DFT results

We ran GFN1-xTB (tight binding) on alpha-Ge and found that its atomic volume is 24 Å^3/atom. Experimentally, Ge (Fd-3m) has a volume of 22.64 Å³/atom (298 K, diffraction).
When Mo1 Ti1 (space group Pm$\bar{3}$m) is calculated with GGA-PBEsol, the atomic volume is 15 Å^3/atom.